First-principles data

crystal & symmetry & case & method & remark & result & lab value \\
\hline
hexagonal CdTe & - & - & PET-OMAD-S (machine-learned potential) & - & G$_{H}$ 13.05 GPa; isotropic Young's modulus in the Voigt–Reuss–Hill (VRH) scheme 35.34 GPa; elastic stiffness coefficient c$_{11}$ 57.94 GPa; elastic stiffness coefficient c$_{12}$ 33.95 GPa; elastic stiffness coefficient c$_{13}$ 27.88 GPa; elastic stiffness coefficient c$_{33}$ 68.58 GPa & CdTe (F-43m): shear modulus 14.2 GPa; CdTe (cubic, F-43m): Young's modulus 36.52 GPa \\
cubic TiWTaAl & F$\bar{4}$3m, cubic & - & PBEsol & - & compression modulus 189 GPa & - \\
Ti4CN3 & P4/mmm & - & PBEsol & - & formation enthalpy -1.69 eV atom⁻¹ & - \\
rhombohedral AlBNAs & R3m, rhombohedral & (10$\bar{1}$0) biaxial strain, ε = +0.8% & r²SCAN & - & strain component in the direction normal to (10$\bar{1}$0) -0.279 % & - \\
tetragonal LaBi$_{2}$O$_{4}$Cl & P4/mmm, tetragonal & in the YBi$_{2}$O$_{4}$Cl lattice & HSE06@PBE & - & calculated bandgap energy 2.28 eV & unstrained LaBi2O4Cl (P21/c): band gap 2.79 eV (powder, optical absorption edge) \\
rock-salt NaI & - & - & PBEsol & - & compression modulus 17 GPa & bulk modulus 16.1 GPa (295 K, average of room-temperature measurements in Landolt-Börnstein) \\
In2AlP2As & I-4m2 & - & LAK & doubtful: it includes the strain energy of another functional's geometry & formation enthalpy -0.51 eV atom⁻¹ & - \\
SiO2 & Cc & - & r²SCAN & - & cell volume per atom 15.1 Å^3/atom & volume 14.74 Å³/atom (diffraction) \\